First-principles data

1. soddyite (U2SiO8·2H2O): the RPA on the volume (on r2SCAN's orbitals) RPA equilibrium volume 12.52 Å³ per atom; vs measured: volume = 12.83 Å³/atom (diffraction)
2. Cu7NiAl8S16 [P-4m2, no. 115]: PBEsol calculated band gap 0.0 eV
3. Ir2PdGe [P4/mmm, no. 123]: r2SCAN atomic volume 14 Å³ per atom
4. Zr2FeN [P63/mmc, no. 194], double counting: fixed, bands: pbesol, kelvin: 600: PBEsol+DMFT at 600 K with a fixed double counting, paramagnetic charge gap of the paramagnetic DMFT solution 0.0 eV, DMFT mass enhancement 2.17, DMFT electronic specific heat coefficient per formula unit 11.1 mJ/(mol K²), largest PM-state long-lived site magnetic moment along one axis calculated with DMFT 0.89 μ_B, largest instantaneous local magnetic moment along one axis from DMFT 1.98 μ_B